At the DFT-r2SCAN level, Ru2Si (P-62m) (at 5 GPa) shows a theoretical band gap of 0.0 eV.

At the WC level, ilmenite AgSbO3 shows a theoretical band gap of 0.0 eV. In experiments on it, the optical gap is 2.5 eV (at room temperature, by spectroscopic ellipsometry, on a pressed pellet).

According to DFT (LDA), trigonal SbTaAs2Cl2 (P3m1) (at p = 4 GPa) has a theoretical band gap of 0.0 eV.

According to HSE06@PBE, cubic perovskite AlYO3 (Pm-3m) (at p = 2 GPa) has a theoretical band gap of 4.7 eV.

At the HSE06@PBE level, trigonal ordered Mg0.5Zn0.5O (P3m1) shows a theoretical band gap of 3.7 eV. Measurements on Mg0.5Zn0.5O (alloy, P63mc) find a band gap of 4.5 eV (film).

At the DFT-r2SCAN level, hexagonal ordered In0.5Al0.5N (P-6m2) (at p = 16 GPa) shows a theoretical band gap of 1.4 eV. When In0.5Al0.5N (alloy, wurtzite, P63mc) is measured, the optical gap is 2.56 eV (film, sputtered on sapphire, degenerate n-type 10^20-10^21 cm-3, Burstein-Moss shifted).

According to DFT-HSE06, a sheet of Zr3TiS8 (on the lattice of HfZr3S8) has a theoretical band gap of 1.7 eV.

According to revTPSS, tetragonal ordered W0.5Mo0.5Ge0.5Si1.5 (P4mm) ((001)-plane biaxial strain: +1%) has a theoretical band gap of 0.0 eV.

According to PBE0, rhombohedral ordered AgTa0.5Nb0.5O3 (R3) has a theoretical band gap of 4.1 eV.

At the WC level, γ-AlTi (at the lattice parameters of TiGa) shows a theoretical band gap of 0.0 eV. In experiments on unstrained AlTi (phase not stated), the band gap is 0 eV (metallic, no gap).

At the PBE+D3(BJ) level, rhombohedral InScSe2Te (R3m) shows a theoretical band gap of 0.3 eV.

According to DFT-PBE, monoclinic ordered In0.75Ga0.25Sb0.25As0.75 (Pm) (under biaxial strain of -2.25% in the (001) plane, other dimensions fixed) has a theoretical band gap of 0.0 eV.

At the HSE06@PBE level, tetragonal HfCdAs2O8 (I-4m2) shows a theoretical band gap of 4.7 eV.

According to revPBE, cubic perovskite PbSnO3 (Pm-3m) has a theoretical band gap of 0.9 eV. Measurements on PbSnO3 (Fd-3m) find a band gap of 2.8 eV (powder, UV-vis diffuse reflectance).

According to DFT-HSE06, YSc2AlN4 (P1) (P1 order with 58% unlike pairs) has a theoretical band gap of 1.4 eV.

At the SCAN level, In3GaAlSb5 (Cm) (+1.5% uniaxial strain along [100]) shows a theoretical band gap of 0.0 eV.

At the BLYP level, Ga3PAsSb (Imm2) (on the lattice of Al3PAsSb) shows a theoretical band gap of 0.0 eV.

According to PBE+SOC, rhombohedral ReW (R-3m) (at p = 16 GPa) has a theoretical band gap of 0.0 eV.

According to DFT-PBEsol, rhombohedral In2Sc2YN5 (R-3m) has a theoretical band gap of 0.6 eV.

According to DFT-PBE, orthorhombic Nb3HfSi4 (Pmmm) (at p = 12 GPa) has a theoretical band gap of 0.0 eV.

According to GW (G₀W₀@PBE), MgGeO3 (C2/m) has a theoretical band gap of 5.0 eV. In experiments on MgGeO3 (Pbca), the optical gap is 5.68 eV (polycrystal, 295 K, diffuse reflectance).

According to DFT-HSE06, HfSnSe4 (Imma) has a theoretical band gap of 0.3 eV.

According to DFT-HSE06, BaSrTa2O6 (Amm2) (on the lattice of BaSrRu2O6) has a theoretical band gap of 0.0 eV.

According to optB86b-vdW, trigonal Sn3TiS4Se4 (P3m1) (+2% strain applied along the [0001] axis) (remark: doubtful: the gap is so narrow that the bands may be crossed or inverted) has a theoretical band gap of 0.1 eV.

According to DFT-PBEsol, monoclinic ordered Hf0.5Zr0.5O2 (Pc) ((001)-plane biaxial strain: -1%) has a theoretical band gap of 4.0 eV.

According to DFT-HSE06, LaNbO4 (P-4m2) (at 12 GPa) has a theoretical band gap of 2.8 eV. In the lab, LaNbO4 (monoclinic fergusonite, C2/c) at ambient pressure shows a band gap of 4.35 eV (powder, UV-vis diffuse reflectance).

According to HSE06+D3(BJ), Cu2O (Pn-3m) has a theoretical band gap of 2.0 eV. Experiment gives it a band gap of 2.17 eV (cuprite).

According to DFT-HSE06, a two-dimensional crystal of WSSe (uniaxial strain ε_xx = -0.75%, x ∥ shortest lattice vector) (remark: doubtful: the step to a band edge, which was taken from another method's bands, may not hold here) has a theoretical band gap of 2.4 eV.

According to optB88-vdW, tetragonal CdTeMoO6 (P-421m) (under biaxial strain of +2.4% in the (001) plane, other dimensions fixed) has a theoretical band gap of 3.1 eV. In the lab, unstrained CdTeMoO6 (tetragonal, P-421m) shows a band gap of 3.59 eV.

According to GW (G₀W₀@PBE), trigonal Al2GaSb3 (P3m1) ((10-10)-plane biaxial strain: +0.8%) has a theoretical band gap of 1.0 eV.

At the DFT (LDA) level, tetragonal SnTi2Pb3O9 (P4mm) shows a theoretical band gap of 1.6 eV.

At the DFT-PBEsol level, trigonal RuCr2PdP4 (P-3m1) ((0001)-plane biaxial strain: +2.4%) shows a theoretical band gap of 0.0 eV.